DFT results

MACE-MPA-0 (machine-learned potential) gives Hf2V2N3 in I4/mmm a heat of formation of -1.28 eV atom⁻¹. HSE12s predicts that MoPt2Ni in P4/mmm (remark: doubtful) has a volume of 14.7 Å^3/atom. LDA gives BaCa in P-3m1 a mean density of states in a window of roughly ±0.2 eV centred on EF of 1.468 states/eV per atom. TM predicts that LaMn2Si2 in I4/mmm has a mean density of states in a window of roughly ±0.2 eV centred on EF of 0.623 states/eV per atom, a spin polarization near EF of -23.59 % and a highest spin moment of any atom of 2.024 μB. Measurements on it find an ordered moment of 2.4 μB (for Mn, roughly, the total moment in a canted structure, at 2 K, by neutron diffraction). GAM predicts that BaRa3Pd2O6 in C2 (remark: doubtful: the cell and its end members may not have kept one structure) has a mixing energy relative to Ra2PdO3 and Ba2PdO3 in the Immm structure of 1.804 meV/atom. PBEsol gives MgCd2HgSe4 in I-42m a K0 of 50 GPa. HSE06 predicts that BeZn4SeTe4 in Imm2 (-1.5% biaxial strain in the (001) plane) has a computed bandgap of 2.29 eV. MS-PBEl gives InAlP2 in I-42d (-1.5% biaxial strain in the (001) plane) an E_strained − E_unstrained of 3.831 meV/atom and an average of the two in-plane principal stresses (tension taken as positive) of -1.759 GPa.